{"compound": "trigonal Hf2ZrNbS8", "space_group": "P3m1, trigonal", "system": "N_S (site 1 of 8), substituted fraction x = 1/24", "method": "PBEsol+DMFT", "largest lasting moment of a d shell in the paramagnet [μB]": 0.264, "largest instantaneous moment of a d shell [μB]": 1.687}
{"compound": "rhombohedral CoPtNi5", "space_group": "R3m, rhombohedral", "method": "r2SCAN", "remark": "doubtful: it includes the strain energy of another functional's geometry", "energy of formation [eV/atom]": 0.04}
{"compound": "hexagonal Rb2NaP", "space_group": "P63/mmc, hexagonal", "system": "(10-10) slab, 9.1 Å thick film", "method": "BLYP", "ionization energy [eV]": 1.13}
{"compound": "orthorhombic VWMo2Si8", "space_group": "Cmm2, orthorhombic", "method": "r2SCAN", "energy of formation [eV/atom]": -0.41}
{"compound": "monoclinic Mo2Ge3", "space_group": "C2/m, monoclinic", "system": "(100) slab, 11.1 Å thick film", "method": "r2SCAN", "work function [eV]": 4.89}
{"compound": "rhombohedral Au2SnSb2", "space_group": "R-3m, rhombohedral", "system": "(11-20) slab, 8.2 Å thick film", "method": "HSE06", "calculated band gap [eV]": 0.00}
{"compound": "KMnO4", "space_group": "Pnma", "method": "HSE06", "lattice constant a [Å]": 9.115, "lattice constant b [Å]": 5.895, "lattice constant c [Å]": 7.501, "density [g/cm³]": 2.604, "mean distance to the nearest neighbour [Å]": 1.782, "shortest distance between two atoms [Å]": 1.573, "observed": "a = 9.128, b = 5.728, c = 7.436 Å (diffraction, on the paper's own axes), density 2.7 g/cm³ (given as specific gravity)"}
{"compound": "tetragonal La2SbTe3", "space_group": "P4/nmm, tetragonal", "system": "(100) slab, 6.6 Å thick film", "method": "PBEsol", "surface energy [J/m2]": 0.90}
{"compound": "tetragonal ordered Hg0.2Zn0.8Te", "space_group": "I-4m2, tetragonal", "system": "S_Te (site 1 of 3), substituted fraction x = 1/25", "method": "HSE06", "substitution energy [eV]": -0.31}
{"compound": "monoclinic Ru4NiSi5", "space_group": "C2/m, monoclinic", "method": "HSE06", "calculated band gap [eV]": 0.00}
{"compound": "hexagonal ditungsten trinitride", "space_group": "P63/mmc, hexagonal", "system": "Br_N (3-fold site), substituted fraction x = 1/24", "method": "HISS", "density of states within about 0.4 eV of the Fermi level [states/eV per atom]": 0.202}
{"compound": "hexagonal CaMg6Zn6", "space_group": "P6/mmm, hexagonal", "system": "(10-11) slab, 12.6 Å thick film", "method": "GAM", "remark": "doubtful: it includes the strain energy of another functional's geometry", "surface energy [J/m2]": 1.08}